Simulation summary

zinc germanium arsenide in Pna21 | r2SCAN+D3(BJ) (remark: doubtful) | ⟨ε∞⟩ 12.43 | direction-averaged n(0) 3.525 [measured: ZnGeAs2 (I-42d): refractive index 3.5 (experimental value quoted from a compilation)]
H3LiNi in Pm-3m | HSE06 hybrid DFT | lowest zone-centre optic mode frequency (negative when imaginary) 223.9 cm-1
Mo3N2W in Pmm2, -1% uniaxial deformation along [001] | HSE06 hybrid DFT (remark: without LO-TO splitting) | top zone-centre optical mode 629 cm-1
SZr2 in P63/mmc | DFT-LDA | mean atomic volume 19.2 Å³/atom
CdHgS2 in C2, +2.4% biaxial strain in the (010) plane, other dimensions held | DFT (PBEsol) (remark: without LO-TO splitting) | top zone-centre optical mode 318 cm-1
Ba3O7Sn2 in Cmmm, (001) biaxial strain, ε = +2% | DFT (PBEsol) | lowest zone-centre optic mode frequency (negative when imaginary) 30.27 cm-1 | ⟨ε∞⟩ 4.492 | direction-averaged n(0) 2.119
CuRu2W in Cmcm | r2SCAN meta-GGA | electron-phonon resistivity at 300 K 48.8 uOhm cm
AlInK2Te4 in I-42m | BEEF-vdW | mean atomic volume 35.6 Å³/atom
RbHgInF6 in P312 | r2SCAN meta-GGA | calculated band gap 3.62 eV
Ag2InS4Sc in I-4, +1.2% shear deformation between [001] and [100] | DFT (PBEsol) | strain energy Es 0.160 meV/atom | shear stress τ 0.182 GPa
CrCu2InO4 in C2/m | DFT (PBEsol) (remark: not the ground state) | electron band mass 0.65 m_e
laitakarite (Bi4Se3), (0001) biaxial strain, ε = +1% | r2SCAN+D3(BJ) | lowest zone-centre optic mode frequency (negative when imaginary) 23.49 cm-1